According to HSE, Cd_Al in AlIn4Sb5 [I-4, #82] (1 in 4) (remark: doubtful: the k-mesh, or the interpolation on it, may be too coarse) has a calculated widest gap near the Fermi level of 0.553 eV.
At the DD-RSH-CAM level, Fe_Zn (4-fold site) in dizinc titanate [P4_322, #95] (1 in 8) shows a calculated widest gap near the Fermi level of 3.878 eV, a calculated gap between filled and empty levels of 3.878 eV, a net spin moment of the cell of 4 μB and a largest spin moment on one atom of 3.609 μB. In experiments on undoped Zn2TiO4 (cubic inverse spinel, Fd-3m), the optical gap is 3.44 eV (direct Tauc plot, phase assigned within multiphase powder, diffuse reflectance Tauc plot).
At the optB88-vdW level, Ni_Ta in wolframite-type indium orthotantalate (1 in 4) shows a calculated widest gap near the Fermi level of 2.011 eV and a calculated gap between filled and empty levels of 0.000 eV.
At the DD-r2SCANH level, Ge2O8TiZr [P2, #3] shows a calculated widest gap near the Fermi level of 4.995 eV and a calculated gap between filled and empty levels of 4.995 eV.
At the HISS level, bismuth oxyselenide [I4/mmm, #139] shows a calculated widest gap near the Fermi level of 1.509 eV and a calculated gap between filled and empty levels of 1.509 eV.
According to HSE, a neutral O vacancy (next to 3 Mg and 1 Sn) in Mg4SnSiO8 [C2/m] (28-atom cell) has a calculated widest gap near the Fermi level of 3.822 eV and a calculated gap between filled and empty levels of 3.822 eV.
At the GW (G0W0@r2SCAN) level, zinc-blende InP [F-43m] shows a calculated widest gap near the Fermi level of 1.331 eV and a calculated gap between filled and empty levels of 1.331 eV. As measured, InP (F-43m) has a band gap of 1.42 eV.
According to LDA, CsKO [C2/m] has a calculated widest gap near the Fermi level of 0.607 eV and a calculated gap between filled and empty levels of 0.607 eV.
At the DD-RSH-CAM level, Zn_Ge (site 3 of 3) in CaGe2O5 [P-1, #2] (1 in 8) (remark: doubtful) shows a calculated widest gap near the Fermi level of 3.219 eV.
At the HSE level, Va_O⁰ (site 6 of 7) in rubidium hexatitanate [C2/m, #12] (42-atom cell) shows a calculated widest gap near the Fermi level of 2.730 eV and a calculated gap between filled and empty levels of 1.554 eV.
According to AM05, Cl_Se in S4Se3Zn7 [R3, #146] (1 in 6) has a calculated widest gap near the Fermi level of 1.633 eV and a calculated gap between filled and empty levels of 0.000 eV.
According to HSE, Sc3In3Ga2N8 [P2/m] has a calculated widest gap near the Fermi level of 2.478 eV and a calculated gap between filled and empty levels of 2.478 eV.
According to HSEsol, SSe7Sn2Ti2 [P3m1, #156] has a calculated widest gap near the Fermi level of 0.526 eV and a calculated gap between filled and empty levels of 0.526 eV.
According to HSE, GeO8Ti2Zr [Cm, #8] has a calculated widest gap near the Fermi level of 4.128 eV and a calculated gap between filled and empty levels of 4.128 eV.
At the GW (G0W0@r2SCAN) level, Mo3S3Se5W [Pm, #6] shows a calculated widest gap near the Fermi level of 1.255 eV and a calculated gap between filled and empty levels of 1.255 eV.
According to HSE, post-perovskite CoF3Na (remark: doubtful: the run may have ended in a false, metastable or unconverged electronic or spin state) has a calculated widest gap near the Fermi level of 4.734 eV and a calculated gap between filled and empty levels of 4.734 eV.
At the HSE level, Cd2HgSe6Zn3 [Cm, #8] shows a calculated widest gap near the Fermi level of 1.440 eV and a calculated gap between filled and empty levels of 1.440 eV.
At the TM level, Zr_Sc in CrMgS4Sc [Imma, #74] (1 in 4) (remark: doubtful: the moment doesn't fit the electron count, so bands are partly filled on this k-mesh) shows a calculated widest gap near the Fermi level of 1.097 eV and a calculated gap between filled and empty levels of 0.000 eV.
According to r²SCAN, P_Si⁰ in cadmium silicon diphosphide [I-42d, #122] (40-atom cell) has a calculated widest gap near the Fermi level of 1.418 eV and a calculated gap between filled and empty levels of 0.000 eV. Measurements on undoped CdSiP2 (chalcopyrite, I-42d) find a band gap of 2.2 eV (298 K).
According to HSE, high-pressure delta-divanadium pentoxide has a calculated widest gap near the Fermi level of 2.632 eV and a calculated gap between filled and empty levels of 2.632 eV. Experimentally, V2O5 (orthorhombic alpha-V2O5, Pmmn) has an optical gap of 2.47 eV (powder, UV-Vis absorption).
At the HSE06+SOC level, CaO4Y2 [Fd-3m, #227] shows a calculated widest gap near the Fermi level of 5.843 eV and a calculated gap between filled and empty levels of 5.843 eV.
At the r2SCAN50 level, a neutral Ba vacancy in Ba2CaMoO6 [C2/m] (30-atom cell) (remark: doubtful: the run may have ended in a false, metastable or unconverged electronic or spin state) shows a calculated widest gap near the Fermi level of 1.893 eV, a calculated gap between filled and empty levels of 0.000 eV and a largest spin moment on one atom of 0.842 μB.
At the HSE level, Ge_O (site 3 of 4) in NbO5V [Pnma, #62] (1 in 20) shows a calculated widest gap near the Fermi level of 1.361 eV, a calculated gap between filled and empty levels of 1.238 eV and a net spin moment of the cell of 2 μB.
According to HSE, Zn7S6Se [Cm] has a calculated widest gap near the Fermi level of 3.119 eV and a calculated gap between filled and empty levels of 3.119 eV.